Computed values

## monoclinic Ir3Ag4Cu intermetallic [P2/m], lattice parameters set to Co3Ag4Cu values
GGA-PBEsol results
density of states within about 0.2 eV of the Fermi level: 0.975 states/eV per atom

## Mn2AlB2 MAB phase [Cmmm], (100) in-plane biaxial strain of -1.2%
DFT-LDA results
density of states within about 0.2 eV of the Fermi level: 0.664 states/eV per atom
largest spin moment on one atom: 0.000 μB
experiment: unstrained Mn2AlB2 (Cmmm): ordered moment 0.71 μB (for Mn, at 1.6 K, by neutron diffraction)

## tetragonal U3Si
HSE06 hybrid DFT results
remark: doubtful: the average over energy may be far from the value at the Fermi level itself, and can even change the other way
density of states within about 0.2 eV of the Fermi level: 1.009 states/eV per atom

## cubic chromium germanide Cr3Ge [Pm-3n], [111] axis strained uniaxially by -1%
mBEEF results
density of states within about 0.2 eV of the Fermi level: 0.697 states/eV per atom
energy relative to the unstrained cell: 1.280 meV/atom
uniaxial stress, positive in tension: -3.433 GPa